| Compound | Space group | System | Method | Remark | Result | observed |
|---|---|---|---|---|---|---|
| AgIn | C2/m | -1.2% biaxial strain in the (001) plane | GGA-PBEsol | - | volume 19.9 Å³ per atom | - |
| AgMo7 | Im-3m | - | EAM (force field) | - | bulk modulus 216 GPa | - |
| Pb<sub>2</sub>OFCl | Cmme | - | MS2 | doubtful: it includes the strain energy of another functional's geometry | energy of formation -1.51 eV per atom | - |
| GeHf<sub>2</sub>N<sub>4</sub> | Pm | - | optB88-vdW | doubtful | hole mass (harmonic mean over directions) 1.771 m_e | - |
| BaSi<sub>2</sub> | P6/mmm | - | PBE+D3 | - | volume 24.5 Å³ per atom | volume = 26.87 Å³/atom (diffraction) |
| LaThW<sub>2</sub>B<sub>8</sub> | Amm2 | under biaxial strain of +1.5% in the (001) plane | r²SCAN+D3(BJ)-ATM+SOC | - | density of states within about 0.4 eV of the Fermi level 0.246 states/eV per atom; energy relative to the unstrained cell 7.750 meV/atom; mean in-plane stress, positive in tension 6.882 GPa | - |
| Mg<sub>4</sub>Zn<sub>3</sub>O<sub>7</sub> | R3m | under an applied pressure of 2 GPa | GGA-PBE | - | volume 9.7 Å³ per atom | - |
| Ti<sub>3</sub>VSi<sub>4</sub> | Pm | - | r²SCAN | - | volume 14.3 Å³ per atom | - |
| ZnScAlO<sub>4</sub> | Imma | - | MACE-MPA-0+D3(BJ) (machine-learned potential) | - | bulk modulus 181 GPa | - |
| TaNbP<sub>2</sub> | Pmm2 | - | GGA-PBEsol | without LO-TO splitting | top optical phonon 394 cm⁻¹ | - |
| simple cubic Bi | Pm-3m | - | LDA | - | bulk modulus 55 GPa | Bi (R-3m): bulk modulus = 31.5 GPa (300 K) |
| NbNF | Pmn2<sub>1</sub> | - | GGA-PBEsol | - | volume 12.6 Å³ per atom | - |